Computed values

DFT (PBEsol) gives YbRu2O4 (space group P2/m) a volume of 12 Å³ per atom. PET-OMat-S (machine-learned potential) gives Zr2BN (space group Cmcm, orthorhombic) a volume of 13 Å³ per atom. DFT (PBEsol) predicts that TiNbV2N4 (space group P4/mmm, tetragonal) (lattice parameters set to ZrNbV2N4 values) has a density of states within about 0.2 eV of the Fermi level of 0.777 states/eV per atom, a spin polarisation near the Fermi level of 15.97 % and a largest spin moment on one atom of 0.360 μB. PET-OMat-S (machine-learned potential) predicts that HfZr2PdNi3Sb4 (space group Pm) (+1.6% biaxial strain in the (001) plane) has a volume of 20 Å³ per atom. PET-OMat-S (machine-learned potential) predicts that Ba5Ga (space group P4/mmm, tetragonal) has an elastic constant C44 of 8.15 GPa, a Poisson's ratio (Hill average) of 0.217, a longitudinal speed of sound in a polycrystal of 2.309 km/s, a transverse speed of sound in a polycrystal of 1.389 km/s and an elastic Debye temperature of 121.3 K. r2SCAN meta-GGA predicts that RuAl2 (space group I4/mmm, tetragonal) (uniaxial strain ε = +2% along [110]) has a mean transverse strain of -0.420 %. vdW-DF-cx predicts that CrB (space group P63/mmc, hexagonal) has a volume of 9 Å³ per atom. When CrB (Cmcm) is measured, the volume is 8.55 Å³/atom (diffraction). r2SCAN meta-GGA predicts that NbCo2Al6 (space group Fmmm, orthorhombic) has a volume of 14 Å³ per atom. DFT (PBEsol) predicts that ordered Ga0.25Al0.75P (space group Pmm2, orthorhombic) (+0.75% isotropic strain within the (100) plane) (remark: without LO-TO splitting) has a top optical phonon of 435 cm⁻¹. r2SCAN meta-GGA predicts that La3Y3P2As4 (space group C2, monoclinic) (uniaxial strain ε = -1.5% along [010]) has a longest distance from As to its first shell of neighbours of 3.055 Å and a mean transverse strain of 0.384 %. PET-OMat-S (machine-learned potential) predicts that InPd6Te (space group P4/mmm, tetragonal) has a shear modulus (Hill average) of 33.68 GPa, a Young's modulus (Hill average) of 93.42 GPa, an elastic constant C11 of 168.1 GPa, an elastic constant C12 of 124.5 GPa, an elastic constant C13 of 121.3 GPa and an elastic constant C33 of 168.2 GPa. PET-OMat-S (machine-learned potential) gives Mn2Pd8Ga (space group C2/m, monoclinic) (remark: not the ground state) a volume of 15 Å³ per atom. r2SCAN meta-GGA predicts that Mg2NCl (space group R-3m, rhombohedral) (remark: without LO-TO splitting) has a top optical phonon of 488 cm⁻¹. BLYP gives In2B2NAs3 (space group Amm2) (at 3 GPa) (remark: doubtful) a density of states within about 0.2 eV of the Fermi level of 0.461 states/eV per atom. BEEF-vdW predicts that V4Cr (space group R-3m, rhombohedral) (-3% axial strain along [0001] at fixed cross-section) has a density of states within about 0.2 eV of the Fermi level of 1.474 states/eV per atom, an energy relative to the unstrained cell of 10.44 meV/atom and a uniaxial stress, positive in tension of -8.024 GPa. optB88-vdW gives Mo3Pt12Al (space group P4/mmm, tetragonal) (lattice parameters set to Cr3Pt12Al values) a net moment of 0.2 μB per atom.